Computed values

hexagonal TiCrB₄ [P6/mmm, No. 191], carbon at the boron position (CB), 6.25% C by r2SCAN meta-GGA -> density of states within about 0.4 eV of the Fermi energy 0.307 states/eV per atom, spin polarization around the Fermi energy 55.13 %, net magnetic moment of the simulation cell (spin only) 8.919 μB, highest spin moment of any atom 2.435 μB
cubic Cd₄Te₃Se [P4̄3m, No. 215] by BLYP -> maximum phonon frequency at Γ (simulation cell) 155.6 cm-1, excess enthalpy over a mechanical mixture of F4̄3m CdTe and F4̄3m CdSe 10.88 meV/atom
CuGa2SiN4 [P-6m2], (11-20) surface, 6.4 Å film by DFT (PBEsol) -> average nearest-neighbor distance 1.835 angstrom, extent of the slab's atomic coordinates along the surface normal 5.290 angstrom, minimum nearest-neighbour distance 1.684 angstrom
monoclinic Na₂Au₂PbGe [Cm, No. 8] by DFT (PBE) -> density of states within about 0.2 eV of the Fermi energy 0.281 states/eV per atom, G_Hill 15.26 GPa, Young's modulus E in the Hill approximation 40.82 GPa
ilmenite NaBiO₃ [R3̄, No. 148] by DFT (PBE) -> atomic volume 15.1 A^3/atom [measured: volume 14.31 Å³/atom (diffraction)]
LiF, (001)-oriented surface, 4.0 Å film by HSE06@PBE -> ionization energy 9.46 eV [measured: LiF (Fm-3m): ionisation energy 12.3 eV (approximate; called work function, vacuum level to valence band top)]
hexagonal Ge₃Si₃N₈ [P6̄, No. 174], neutral hydrogen interstitial (Hᵢ), 28-atom cell by PBE+D3(BJ) -> calculated widest band gap in the vicinity of the Fermi level 3.305 eV, calculated HOMO-LUMO energy gap ΔE_HL 0.000 eV
Pt₂TeS₃, isolated sheet by rSCAN -> ionization energy 6.03 eV